{"formula": "tetragonal RhTi2", "sg": "I4/mmm", "case": "-3% uniaxial strain along [001]", "xc": "mBEEF", "volume [Å³ per atom]": 15}
{"formula": "orthorhombic HfSr2O4", "sg": "Pbam", "case": "-3% biaxial strain in the (001) plane", "xc": "GGA-PBEsol", "volume [Å³ per atom]": 14}
{"formula": "tetragonal HgK2Se2", "sg": "I4/mmm", "xc": "DFT-LDA", "volume [Å³ per atom]": 34}
{"formula": "K2NaTlI4", "sg": "P2/m", "xc": "rVV10", "volume [Å³ per atom]": 41}
{"formula": "orthorhombic MgGeZn2S2O2", "sg": "Pmm2", "xc": "DFT-LDA", "volume [Å³ per atom]": 18}
{"formula": "rhombohedral vanadium disulfide", "sg": "R3m", "case": "-3.6% uniaxial strain along [1-100]", "xc": "HSE06+D3(BJ)", "volume [Å³ per atom]": 16}
{"formula": "cadmium telluride", "xc": "Stillinger-Weber (force field)", "volume [Å³ per atom]": 34, "experiment": "volume = 34.01 Å³/atom (diffraction)"}
{"formula": "HgBeZn2S4", "sg": "R3m", "xc": "r²SCAN", "volume [Å³ per atom]": 20}
{"formula": "WSbO4", "sg": "Pnc2", "xc": "HSE12s", "volume [Å³ per atom]": 15}
{"formula": "rhombohedral ordered Sn0.5Si0.125Ge0.375", "sg": "R3m", "xc": "MS0", "volume [Å³ per atom]": 28}
{"formula": "MgLa2Y", "sg": "P4mm", "case": "-0.8% biaxial strain in the (001) plane", "xc": "DFT-LDA", "volume [Å³ per atom]": 29}
{"formula": "trigonal hafnium tungstate", "sg": "P-3m1", "xc": "rVV10", "remark": "doubtful: it relaxed to a cell whose proportions differ from the given one's by over 8%", "volume [Å³ per atom]": 16}
{"formula": "LuTe", "sg": "P4/nmm", "xc": "HISS", "volume [Å³ per atom]": 27, "experiment": "LuTe (Fm-3m): volume = 26.48 Å³/atom (diffraction)"}
{"formula": "tetragonal CuAu4", "sg": "I4/mmm", "xc": "HSE", "volume [Å³ per atom]": 16}
{"formula": "rhombohedral SnCoLa2", "sg": "R3m", "xc": "vdW-DF3-opt1", "volume [Å³ per atom]": 25}
{"formula": "rutile SnO2", "sg": "P42/mnm", "xc": "r²SCAN", "volume [Å³ per atom]": 12, "experiment": "volume = 11.97 Å³/atom (diffraction)"}
{"formula": "trigonal Ca3Se2Te", "sg": "P-3m1", "xc": "SCAN", "volume [Å³ per atom]": 28}
{"formula": "rhombohedral lithium nitrate", "sg": "R-3c", "xc": "r²SCAN", "volume [Å³ per atom]": 9}
{"formula": "tetragonal Mo2WTa3", "sg": "P4/mmm", "xc": "HSE", "volume [Å³ per atom]": 17}
{"formula": "CsLiGeF6", "sg": "P312", "case": "+1.5% biaxial strain in the (0001) plane", "xc": "r²SCAN+rVV10", "volume [Å³ per atom]": 17}
{"formula": "rhombohedral InNa2SbI6", "sg": "R3", "xc": "r²SCAN", "volume [Å³ per atom]": 41}
{"formula": "Ti6AuAs2", "sg": "P-62m", "xc": "PET-OMat-S (machine-learned potential)", "volume [Å³ per atom]": 17}
{"formula": "tetragonal AlGaScN3", "sg": "I4mm", "case": "at 5 GPa", "xc": "GGA-PBEsol", "volume [Å³ per atom]": 10}
{"formula": "tetragonal HgCuAuGeS4", "sg": "I-4", "xc": "r²SCAN", "volume [Å³ per atom]": 21}